Simulation summary

Within DFT-PBEsol, NaVO2 (#12) is found to have an atomic volume of 10.0 Å3/atom.
Within DFT-PBE, PtIrGeSi (#31) (+2% uniaxial strain parallel to [010]) is found to have an atomic volume of 15.8 Å3/atom.
rock-salt TaC (Fm-3m) was studied in DFT (LDA), where its atomic volume equals 10.8 Å3/atom. Experimentally, it has a volume of 11.04 Å³/atom (diffraction).
Cu2AlGaO4 (#164) was studied in rSCAN, where its conduction-band effective mass equals 0.54 m_0.
TiVGe2 (#47) was studied in DFT-PBE, where its atomic volume equals 15.4 Å3/atom.
Within DFT (r2SCAN), TiPd austenite is found to have an atomic volume of 15.7 Å3/atom. Experimentally, it has a volume of 16.08 Å³/atom (diffraction).
ThGd (#221) was studied in DFT-PBEsol (remark: not the ground state), where its total magnetic moment per atom equals 3.57 Bohr magnetons per atom.
GaAlNSb (#156) (at the lattice parameters of InAlNSb) was studied in r2SCAN+SOC, where its density of electronic states g(E) within roughly 0.2 eV on either side of the Fermi level equals 0.275 states/eV per atom.
TlInP2 (#160) was studied in DFT-PBEsol (remark: without LO-TO splitting), where its highest Γ-point phonon frequency equals 313 cm⁻¹.
HgSO4 (Pmn21) was studied in DFT-PBE, where its calculated band-gap energy equals 1.27 eV. In the lab, it shows a band gap of 4.13 eV (298 K, UV-Vis-NIR transmittance).
Within PBE+rVV10L, CrFeZnAl (P4mm) is found to have a density of states at the Fermi level of 0.598 states/eV per atom, a mean carrier speed at the Fermi energy of 2.382 10⁵ m/s, a spin polarization P close to the Fermi level of -47.11 % and a largest local magnetic moment (spin contribution) of 2.772 μ_B.
Zr2TaNbSi4 (#10) (+1% biaxial strain parallel to (100)) was studied in DFT (r2SCAN), where its density of electronic states g(E) within roughly 0.2 eV on either side of the Fermi level equals 0.559 states/eV per atom, its strain-induced change in total energy equals 1.613 meV/atom and its direction-averaged in-plane stress σ_ip (positive for tension) equals 1.365 GPa.
K2InBO4 (F-43m) was studied in WC, where its calculated band-gap energy equals 2.07 eV.
Within PBE+D4, CaIn2BiP (P63mc) is found to have a density of electronic states g(E) within roughly 0.2 eV on either side of the Fermi level of 0.126 states/eV per atom.
Within PBE+D3(BJ), 1T-TiSe2 (P-3m1) (at 1 GPa) is found to have a lattice constant a of 3.463 Å, a lattice parameter c of 5.786 Å, a ρ of 5.687 g cm⁻³, a mean nearest-neighbour distance of 2.534 Å, a shortest Ti–neighbor distance in the first coordination shell of 2.534 Å and a first-shell Ti bond distance (max.) of 2.534 Å. In experiments on TiSe2 (hexagonal, P-3m1) at ambient pressure, the density is 5.26 g/cm³. In experiments on TiSe2 (octahedral, P-3m1) at ambient pressure, a = 3.535, c = 6.004 Å.
Within PBE+D3(BJ), Ga2SeS (#187) is found to have a frequency of the lowest Γ-point optical mode (negative values denote imaginary frequencies) of 20.78 cm⁻¹.
full-Heusler NbFe2Al (#225) (+0.75% biaxial strain parallel to (001)) was studied in PET-OMat-S (machine-learned potential), where its atomic volume equals 13.1 Å3/atom.
Y3GeN3O2 (#42) was studied in DFT (r2SCAN), where its conduction-band effective mass equals 0.73 m_0.
Within DFT-PBE, FePt2Cu (#47) (-2% uniaxial strain parallel to [010]) is found to have a density of electronic states g(E) within roughly 0.4 eV on either side of the Fermi level of 0.680 states/eV per atom and a largest local magnetic moment (spin contribution) of 3.163 μ_B.
Within AM05, Co6HfZr2Si6 (C2/m) (+1.6% biaxial strain in the (001) plane, other dimensions held) is found to have a density of electronic states g(E) within roughly 0.4 eV on either side of the Fermi level of 0.633 states/eV per atom.
Within DFT-PBE, PtNi3 (#12) (+1% uniaxial strain parallel to [010]) is found to have a total magnetic moment per atom of 0.56 Bohr magnetons per atom. Experiment gives unstrained Ni0.75Pt0.25 (alloy) a saturation moment per atom of 0.44 μB.
Ba2ZrTiO6 (#123) was studied in PBE0, where its calculated direct band gap equals 4.125 eV.
VFe5Co4 (#123) was studied in DFT-PBEsol (remark: doubtful), where its atomic volume equals 11.0 Å3/atom.
Within DFT (LDA), rutile TiO2 (#136) is found to have an E − E(P3121) of -206.2 meV/atom.
Ni3Sn (Pmmn) was studied in DFT-PBE, where its atomic volume equals 13.0 Å3/atom. In the lab, Ni3Sn (Fm-3m) shows a volume of 13.37 Å³/atom (diffraction).
Within SevenNet-l3i5 (machine-learned potential), Pb2TiZrO6 (#123) (remark: without LO-TO splitting) is found to have a highest Γ-point phonon frequency of 764 cm⁻¹.
Within DFT (LDA), GaCBr (#164) is found to have a density of electronic states g(E) within roughly 0.2 eV on either side of the Fermi level of 0.140 states/eV per atom.
Within PET-OMat-S (machine-learned potential), SnPb2Ge3 (#119) is found to have an atomic volume of 32.3 Å3/atom.
K2SnGeI6 (#6) was studied in DFT (r2SCAN), where its ρ equals 3.907 g cm⁻³, its mean nearest-neighbour distance equals 2.977 Å, its lattice constant a equals 6.400 Å, its cell parameter along the b axis equals 8.452 Å, its lattice parameter c equals 8.607 Å and its conventional unit cell angle β equals 109.8 deg.
Within DFT-PBEsol, ScGaN2 (Pmc21) is found to have a calculated direct band gap of 2.526 eV.
GeSiO4 (#150) was studied in rigid-ion Morse (force field), where its atomic volume equals 18.2 Å3/atom.
Within DFT (r2SCAN), BaMn2Sb2 (#139) (+2.4% uniaxial strain parallel to [110]) (remark: not the ground state) is found to have a total magnetic moment per atom of 1.65 Bohr magnetons per atom.